Simulation summary

MoRu (Pmma) by DFT-PBEsol -> density 11.41 g/cm³, mean distance to the nearest neighbour 2.670 Å, lattice constant a 4.366 Å, lattice constant b 2.783 Å, lattice constant c 4.718 Å, mean distance from the Ru site to its 12 nearest neighbours 2.729 Å
cubic SrTiO3 (Pm-3m) by AFQMC -> bulk modulus 192 GPa; vs experiment: bulk modulus 176 GPa
Sc4Au3In (R-3m), +2% biaxial strain parallel to (10-10), zero out-of-plane strain by DFT-r2SCAN -> density of states within about 0.2 eV of the Fermi level 0.695 states/eV per atom, energy relative to the unstrained cell 11.06 meV/atom, mean in-plane stress, positive in tension 4.120 GPa
Na3AsS4 (I-43m) by DFT-HSE06 -> theoretical band gap 2.84 eV
Zr2TiVN4 (I4/mmm) by SevenNet-0 (machine-learned potential) (remark: not the ground state) -> shear modulus (Hill average) 95.29 GPa, Young's modulus (Hill average) 257.6 GPa, elastic constant C11 503.9 GPa, elastic constant C12 182.8 GPa, elastic constant C13 160.2 GPa, elastic constant C33 593.1 GPa
MgSiN2 (I-42d), external pressure of 15 GPa by DFT-HSE06 -> theoretical band gap 4.88 eV; vs experiment: MgSiN2 (wurtzite-type superstructure, orthorhombic, Pna21) at ambient pressure: band gap 5.6 eV (powder, X-ray absorption and emission spectroscopy)
Cd2Mg4S3Se3 (P3m1) by DFT-PBEsol (remark: without LO-TO splitting) -> highest zone-center phonon frequency 371 cm-1
HfWNb2C4 (Pmmm) by AM05 (remark: doubtful: it includes the strain energy of another functional's geometry) -> formation energy -0.55 eV/atom